DFT results

Crystal; Symmetry; expt.; Method; Result
trigonal Ba2NiTiO6 (barium nickel titanium oxide); P-3m1, trigonal; -; HSE06; theoretical band gap 3.11 eV
hexagonal silver potassium carbonate; P-6, hexagonal; KAgCO3 (Ibca): volume 14.58 Å³/atom (293 K, diffraction); HSE06+D3; volume 15.1 Å³/atom
monoclinic Rb2MgTiO4 (rubidium magnesium titanium oxide); Cc, monoclinic; -; r2SCAN+rVV10; volume 17.1 Å³/atom
rhombohedral AcThBiSb (actinium thorium bismuth antimonide); R3m, rhombohedral; -; r2SCAN+rVV10; magnetic moment 0.00 μB/atom
Lu(H2PO2)3; C2/m; -; r²SCAN; volume 12.8 Å³/atom
Cs2SnICl3; Aem2; -; r2SCAN+rVV10; formation energy -1.73 eV/atom
BaThTe4; Cmcm; -; r2SCAN+rVV10, for the best-conducting or the mean polarisation; "photon energy at which transitions between bands give an ε2 of 1 for the best-conducting or the mean polarisation 0.70 eV; energy of the lowest plasmon for the best-conducting or the mean polarisation 12.84 eV"
tetragonal LiCdPS4; I-4, tetragonal; -; r2SCAN+rVV10; "change of the mean refractive index with pressure 21.25 10⁻³ per GPa; largest stress-optic coefficient 55.89 per TPa; largest acousto-optic figure of merit for longitudinal sound 24.7 10⁻¹⁵ s³/kg; largest Brillouin figure n⁷p²/ρv 710 10⁻⁹ m² s/kg"
LiGeBO4; I-4; refractive index 1.6914 (at 589 nm, greatest principal value); r2SCAN, of the electrons alone, at long wavelengths; "birefringence 0.010; refractive index 1.697"
tetragonal Y2InTe6 (yttrium indium telluride); I4/mmm, tetragonal; -; vdW-DF-cx; formation energy -0.84 eV/atom
monoclinic Y2Po3O9; C2, monoclinic; -; r2SCAN, of the electrons alone, at long wavelengths; "refractive index 2.300; birefringence 0.093"
Na2Be3O4; C2; -; r²SCAN; energy above competing phases 49 meV/atom
orthorhombic NaGe3P3; Pmc2_1, orthorhombic; -; r2SCAN+rVV10; "lowest optical vibration at Γ 47 cm⁻¹; highest vibration at Γ, with the longitudinal shift 403 cm⁻¹"
tetragonal SmCuZnGe2 (samarium copper zinc germanide); P4/nmm, tetragonal; -; r²SCAN; volume 17.9 Å³/atom
rhombohedral Pm2GeBr2; R-3m, rhombohedral; -; a switching path; ideal switching field 0.0 MV/cm
osarsite (OsAsS); P21/c; -; r²SCAN; formation energy -0.44 eV/atom
alpha-SnS; Pnma; volume 24.54 Å³/atom (diffraction); HSE06; volume 25.1 Å³/atom
trigonal Ba2Cd3P (barium cadmium phosphide); P-3m1, trigonal; -; r²SCAN; volume 34.2 Å³/atom
rhombohedral HgIn3 intermetallic; R-3m, rhombohedral; -; r²SCAN; volume 26.2 Å³/atom
orthorhombic ScInOBr2; Cmcm, orthorhombic; -; r2SCAN+rVV10 with independent particles and HSE06's gap, at long wavelengths; "long-wave birefringence by independent particles 0.070; long-wave refractive index by independent particles 2.22"
hexagonal KPbBi intermetallic; P-6m2, hexagonal; -; r²SCAN; volume 34.2 Å³/atom
O1-nickel(IV) oxide; -; -; r2SCAN+rVV10; formation energy -0.93 eV/atom
orthorhombic MgPH; Ama2, orthorhombic; -; HSE06; theoretical least direct gap 3.13 eV
tetragonal GdMo2Al4 intermetallic; I4/mmm, tetragonal; -; r²SCAN; volume 17.3 Å³/atom